How well do first-principles methods describe AuTe2I (Pmma)?

### Debye temperature
| source | value | notes |
|---|---|---|
| lab | 140 K | calorimetric, heat capacity from 0.7 to 100 K |
| r2SCAN+rVV10 | 148 K | calculated |

### Volume
| source | value | notes |
|---|---|---|
| lab | 30.24 Å³/atom | diffraction |
| r2SCAN meta-GGA | 31.92 Å³/atom | calculated |
| PET-OMat-S (machine-learned potential) | 32.24 Å³/atom | calculated |
| PET-MAD-S 1.6 (machine-learned potential) | 31.81 Å³/atom | calculated |
| r2SCAN+D4 | 31.27 Å³/atom | calculated |
| DFT (PBE) | 32.35 Å³/atom | calculated |
| MACE-MPA-0 (machine-learned potential) | 34.11 Å³/atom | calculated |
| SevenNet-l3i5 (machine-learned potential) | 32.58 Å³/atom | calculated |
| PBE+D3 | 31.18 Å³/atom | calculated |
| SCAN | 31.19 Å³/atom | calculated |
| PBE+D3(BJ) | 30.82 Å³/atom | calculated |
| PET-OMAD-S (machine-learned potential) | 29.89 Å³/atom | calculated |
| optB88-vdW | 31.34 Å³/atom | calculated |
| LAK | 34.44 Å³/atom | calculated |
| DFT (PBEsol) | 29.87 Å³/atom | calculated |